UFeC2 (P4/nmm): theory against experiment

Lattice constant c. In the lab it is 7.42 Å (tetragonal ScCoC2 type, powder XRD). Calculations give 7.028 Å with r2SCAN.

Density. In the lab it is 11.52 g/cm³ (tetragonal, X-ray). Calculations give 11.39 g/cm³ with r2SCAN.

Lattice constant a. Experiment gives 3.524 Å (tetragonal ScCoC2 type, powder XRD). Calculations give 3.518 Å with r2SCAN.